La2Fe2S5 (Cmc21): calculated and measured properties

### Néel temperature
| source | value | notes |
|---|---|---|
| r2SCAN | 210 K | calculated |
| measured | 88 K | neutron diffraction |

### Volume
| source | value | notes |
|---|---|---|
| r2SCAN | 20.68 Å³/atom | calculated |
| measured | 20.85 Å³/atom | diffraction |

### Density
| source | value | notes |
|---|---|---|
| r2SCAN | 4.9 g/cm³ | calculated |
| measured | 4.76 g/cm³ | directly measured density |
| measured | 4.84 g/cm³ | orthorhombic, X-ray density, X-ray diffraction |